tetragonal hafnia, -2.4% biaxial strain in the (001) plane by GGA-PBEsol → mean atomic volume 10.5 Å3/atom; vs experimental value: unstrained HfO2 (P21/c): volume = 11.53 Å³/atom (diffraction)
Ga3Nb (I4/mmm, no. 139) by GGA-PBEsol → N(E) within ~0.2 eV of E_F 0.160 states/eV per atom, mean Fermi velocity ⟨v_F⟩ 3.503 10⁵ m/s
GaAlIn4Se3S3 (Cm, no. 8) by HSE06@PBE → calculated bandgap 1.98 eV
fcc gold by r²SCAN → N(E) within ~0.2 eV of E_F 0.271 states/eV per atom, mean Fermi velocity ⟨v_F⟩ 14.22 10⁵ m/s, Hill-averaged shear modulus G_H 18.83 GPa, Young's modulus E in the Hill approximation 54.29 GPa, elastic constant C11 170.8 GPa, elastic constant C12 148.4 GPa; vs experimental value: shear modulus = 28 GPa (fcc, 293 K), Young's modulus = 77 GPa (293 K), C11 = 186 GPa (fcc), C12 = 157 GPa (fcc)
Ni5PtMn2 (P4/mmm, no. 123) by GGA-PBEsol → formation enthalpy -0.14 eV per atom
Pd3NiGe4 (Pm), at 10 GPa by GGA-PBE → N(E) within ~0.2 eV of E_F 0.280 states/eV per atom
In9NiCoK (P-6m2, no. 187), -1.2% biaxial strain in the (10-10) plane by GGA-PBEsol → strain energy per atom 2.416 meV per atom, mean in-plane stress (negative in compression) -1.171 GPa
Ba4ZrTiSn2O12 (I4/mmm), +2% biaxial strain in the (100) plane, other dimensions held by GGA-PBEsol → mean nearest-neighbor separation 2.226 Å, minimum distance from Ti to its nearest neighbors 2.017 Å, largest Ti–ligand distance in the first coordination shell 2.022 Å
Ni2PdCo3 (P3m1, no. 156) by r²SCAN → N(E) within ~0.2 eV of E_F 0.908 states/eV per atom, spin polarisation near the Fermi level -67.67 %, maximum local spin moment 1.982 μB
MgZnTe2 (P3m1) by MACE-MPA-0+D3(BJ) (machine-learned potential) (remark: without LO-TO splitting) → highest-frequency Γ mode without LO–TO splitting 257 cm-1
TiTaCSi (R3m) by WC → N(E) within ~0.2 eV of E_F 0.607 states/eV per atom, mean Fermi velocity ⟨v_F⟩ 4.283 10⁵ m/s
Al4Ga4N7Sb (Cm, no. 8) by PET-OMat-S (machine-learned potential) → mean atomic volume 12.9 Å3/atom